Computed values

DFT (r2SCAN) gives GaNiPt2 (P4/mmm, tetragonal) a lattice constant a of 3.894 Å and a lattice constant c of 3.611 Å.

When SnSe2 (P-3m1) is measured, the volume is 25.73 Å³/atom (diffraction). PET-OMat-S+D3(BJ) (machine-learned potential) predicts that SnSe2 (Fdd2) has a volume of 33.6 Å³/atom.